Simulation summary

tin nitride (Sn3N4) (space group P31c) | HSE06@PBE | calculated smallest valence-to-conduction band gap at the same k-point 1.458 eV; vs expt.: Sn3N4 (γ, spinel, Fd-3m): band gap 1.55 eV
InGa3S4 (space group P3m1), under biaxial strain of +2% in the (0001) plane | HSE06@PBE | calculated smallest valence-to-conduction band gap at the same k-point 1.744 eV
Zn4SeTe3 (space group Pmm2) | DFT (LDA) | calculated smallest valence-to-conduction band gap at the same k-point 1.044 eV
zinc-blende aluminum antimonide | PBE0@PBE | calculated smallest valence-to-conduction band gap at the same k-point 2.827 eV; vs expt.: smallest direct gap 2.3 eV (zincblende, 0 K, at zone centre)
W2S3Te (space group P-3m1) | PBE+D3(BJ) | calculated smallest valence-to-conduction band gap at the same k-point 1.432 eV
strontium gallium tantalate (Sr2GaTaO6) (space group I4/m), -1% [001] uniaxial strain | HSE06@PBE | calculated smallest valence-to-conduction band gap at the same k-point 6.026 eV
cubic perovskite calcium titanate | RPBE | calculated smallest valence-to-conduction band gap at the same k-point 2.406 eV; vs expt.: CaTiO3 (orthorhombic perovskite, Pnma): smallest direct gap 3.5 eV (Gamma-Gamma, approximate)
wurtzite zinc selenide (space group P63mc) | HSE06@PBE | calculated smallest valence-to-conduction band gap at the same k-point 2.408 eV; vs expt.: band gap 2.8 eV (wurtzite, 300 K, direct)
chalcopyrite silver aluminum telluride | HSE06@PBE | calculated smallest valence-to-conduction band gap at the same k-point 1.857 eV; vs expt.: band gap 2.3 eV
ScIn3Ga2N6 (space group Cm) | BLYP | calculated smallest valence-to-conduction band gap at the same k-point 0.917 eV
LiInHf2O6 (space group Pmm2) | HSE06@PBE | calculated smallest valence-to-conduction band gap at the same k-point 3.841 eV
ZnHgBr4, free-standing 2D crystal, both in-plane lattice constants changed by +3.6% | DFT (LDA) | calculated smallest valence-to-conduction band gap at the same k-point 1.915 eV
Na3CuO3 (space group P42/mnm) | PBE0 | calculated smallest valence-to-conduction band gap at the same k-point 3.544 eV
Ge3Si (space group Pmn21) | hybrid DFT (HSE06) | calculated smallest valence-to-conduction band gap at the same k-point 0.768 eV
PbTi2SnO6 (space group P4/mmm) | DFT (r2SCAN) | calculated smallest valence-to-conduction band gap at the same k-point 1.270 eV
MoSTe (space group R3m) | HSE06@PBE | calculated smallest valence-to-conduction band gap at the same k-point 2.083 eV
Al2PAs (space group P3m1) | GW (G₀W₀@PBE) | calculated smallest valence-to-conduction band gap at the same k-point 2.585 eV
WN2 (space group P63/mmc), +1.2% uniaxial strain along [0001] | PBE0@PBE | calculated smallest valence-to-conduction band gap at the same k-point 2.963 eV
Sn2OH2 (space group C2/m) | HSE06@PBE | calculated smallest valence-to-conduction band gap at the same k-point 0.787 eV
cadmium titanate (CdTiO3) (space group Imma) | GW (G₀W₀@PBE) | calculated smallest valence-to-conduction band gap at the same k-point 3.453 eV; vs expt.: CdTiO3 (Pnma): band gap 2.8 eV (powder, diffuse reflectance)
hexagonal diamond silicon | DFT (PBE) | calculated smallest valence-to-conduction band gap at the same k-point 1.074 eV; vs expt.: Si (phase not stated): smallest direct gap 3.4 eV (4.2 K, at Γ point)
cubic potassium fluorosilicate | HSEsol | calculated smallest valence-to-conduction band gap at the same k-point 9.746 eV; vs expt.: optical gap 9.6 eV (powder, 7.3 K, exciton peak in synchrotron VUV luminescence excitation spectrum)
SiO2 (space group P6222), at 4 GPa | HSEsol | calculated smallest valence-to-conduction band gap at the same k-point 7.620 eV; vs expt.: SiO2 (P42/mnm) at ambient pressure: optical gap 8.75 eV (single crystal, 290 K, optical absorption threshold)
rock-salt SrO (space group Fm-3m) | revPBE+D3(BJ) | calculated smallest valence-to-conduction band gap at the same k-point 3.510 eV; vs expt.: smallest direct gap 5.79 eV (NaCl type, single crystal, 2 K, direct gap at X point)